Simulation summary

When BeS (F-43m) is measured, a = 4.87 Å (zinc blende (B3), powder, 300 K, energy-dispersive x-ray diffraction). We ran MS2 on zinc-blende BeS [F-43m] and found that its a is 4.849 angstrom.
Experiment gives RuP2 (Pnnm) a = 5.117, b = 5.891, c = 2.871 Å (diffraction, on the paper's own axes). When marcasite-type RuP₂ is calculated with r²SCAN0, the a is 5.080 angstrom, the unit cell dimension b is 5.868 angstrom and the unit-cell edge length c is 2.860 angstrom.
When Ag₇PbP₃S₁₂ [P2₁/c] is calculated with HSEsol (remark: it relaxed far from the starting structure), the a is 10.738 angstrom, the unit cell dimension b is 9.918 angstrom, the unit-cell edge length c is 21.166 angstrom and the β is 119.05 degrees.
As measured, Nd3Ga3Ge2O10S3 (P-62c) has a = 10.016, c = 7.337 Å (hexagonal, single crystal). We ran rVV10 on Nd₃Ga₃Ge₂O₁₀S₃ [P-62c] and found that its a is 10.178 angstrom and its unit-cell edge length c is 7.427 angstrom.